Calculations on Be2PI [P3m1] with LDA (VWN) yield a conduction-band effective mass of 0.48 m₀.

With HSE06@PBE, we obtain for ordered Hf0.5Zr0.5GeO4 [C2/m] (under uniaxial strain of +1.5% in the [010] direction, other dimensions fixed) a calculated minimum direct band gap of 3.000 eV.

With PBE, we obtain for NaCrF3 [Cmcm] an E_f of -2.38 eV/atom.

With r²SCAN, we obtain for ReO3 [P6_322] (under biaxial strain of +3% in the (0001) plane) a lowest zone-center optical phonon frequency (negative if imaginary) of 208.3 cm^-1.

With PBE, we obtain for rhombohedral CsGeBr3 (+2% equibiaxial strain in (0001), other strain components zero) a strain energy of 1.744 meV atom⁻¹ and an avg. in-plane stress (+ = tension) of 0.370 GPa.

With r2SCAN+D3(BJ), we obtain for ScAuO2 [P4/mmm] a DOS within ~0.2 eV of EF of 0.471 states/eV per atom and a mean Fermi velocity ⟨vF⟩ of 2.558 10⁵ m/s.

Calculations on AlScMgO4 [R3m] (+1.5% equibiaxial strain in (0001), other strain components zero) with rigid-ion Morse (force field) yield a strain energy of 6.114 meV atom⁻¹ and an avg. in-plane stress (+ = tension) of 5.838 GPa.

With PBE, we obtain for In2GaAlO6 [P-6m2] a static εr of 11.9.

Calculations on ordered CdTe0.5Se0.5 [P-4m2] (-4.5% equibiaxial strain in (001), other strain components zero) with PW91 yield a strain energy of 40.50 meV atom⁻¹ and an avg. in-plane stress (+ = tension) of -4.826 GPa.

Calculations on MoScLa2 [Pmm2] with MACE-MPA-0 (machine-learned potential) (remark: doubtful: it relaxed to a cell whose proportions differ from the given one's by over 8%) yield a volume of 26.4 Å^3/atom.

Calculations on PbInCo3S2 [R-3m] (under biaxial strain of -3% in the (0001) plane) with PBE yield a calculated minimum direct band gap of 0.453 eV.

Calculations on GaIn5N3As3 [Cm] with PET-MAD-S 1.6 (machine-learned potential) yield an E_f of -0.13 eV/atom.

With PET-OMat-S (machine-learned potential), we obtain for In2Ga2P3Bi [Cm] a B0 of 52 GPa.

Calculations on CrFeSeTe [P3m1] with PBEsol yield an E_f of -0.02 eV/atom.

Calculations on Pt3Ir3Mn2B2 [P4mm] with PBEsol yield a magnetic moment of 0.98 Bohr magnetons per atom.

Calculations on PtCo7Ge7Si [Cm] (-2% biaxial strain in the (010) plane) with PBEsol yield an a-axis lattice constant of 11.82 Å, a b of 6.665 Å, a unit cell dimension c of 5.230 Å, a theoretical density of 9.220 g/cm3, an average nearest-neighbor distance ⟨dNN⟩ of 2.311 Å and a shortest Co–neighbor distance in the first coordination shell of 2.280 Å.

Experiment gives unstrained SiC (R3m) a volume of 10.36 Å³/atom (diffraction). Calculations on 4H-SiC (under biaxial strain of +3% in the (0001) plane) with PET-OMat-S (machine-learned potential) yield a volume of 11.1 Å^3/atom.

With PBEsol, we obtain for CuAuBi2S4 [Pm] (under biaxial strain of -0.75% in the (001) plane) a strain energy of 0.899 meV atom⁻¹ and an avg. in-plane stress (+ = tension) of -0.803 GPa.

In experiments on SnO2 (P42/mnm), the shear modulus is 101.8 GPa (rutile), the Young's modulus is 233 GPa, the C11 is 261.7 GPa (single crystal), the C12 is 177.2 GPa (single crystal) and the C13 is 155.5 GPa (single crystal). With PBE, we obtain for rutile SnO2 [P42/mnm] a Hill shear modulus of 79.34 GPa, an E_Hill of 203.1 GPa, an elastic stiffness constant C11 of 186.4 GPa, an elastic stiffness constant C12 of 128.3 GPa and an elastic stiffness constant C13 of 110.2 GPa.

With PBE, we obtain for MoZrTi2C4 [C2/m] an E_f of -0.67 eV/atom.

With PBE, we obtain for AlMoCoTi [F-43m] (using the TiWMoAl cell parameters) an average nearest-neighbor distance ⟨dNN⟩ of 2.734 Å and a mean Co-site bond distance (CN = 8) of 2.734 Å.

With PBE, we obtain for YLa [P-6m2] (external pressure of 4 GPa) a volume of 32.3 Å^3/atom.

Calculations on ordered Sn0.5Si0.5O2 [Cmmm] (under biaxial strain of +0.75% in the (010) plane) with PW91 yield a volume of 10.6 Å^3/atom.

Calculations on a sheet of WSe2 (+0.5% biaxial strain in its plane) with HSE03 yield an electron affinity (EA) of 3.67 eV.

Calculations on SnSb7 [R3m] with r2SCAN+D3(BJ) yield a lowest zone-center optical phonon frequency (negative if imaginary) of 45.28 cm^-1.

Calculations on Sm4NiGa6Al6 [Im-3m] with PBE yield an a-axis lattice constant of 8.691 Å.

Calculations on InCd3 [Pm-3m] with LDA yield a DOS within ~0.2 eV of EF of 0.312 states/eV per atom and a mean Fermi velocity ⟨vF⟩ of 14.95 10⁵ m/s.

Calculations on an atomically thin sheet of PbHfSe2Te2 with HSEsol (remark: doubtful: this k-mesh is coarse for a metal) yield a work function of 5.43 eV.

Calculations on GaIn5N6 [P3m1] (uniaxially strained by +0.5% along [0001]) with PBE yield an avg. transverse strain εT of -0.127 %.

Calculations on ordered SnS1.75Se0.25 [Pm] with PBE+D3(BJ) yield an E_f of -0.51 eV/atom.

With PBEsol, we obtain for ordered Sn0.875Si0.125 [P-43m] a B0 of 45 GPa.

Calculations on Zr2Hf2C3N [R3m] with PET-MAD-S 1.6 (machine-learned potential) yield a lowest zone-center optical phonon frequency (negative if imaginary) of 86.60 cm^-1.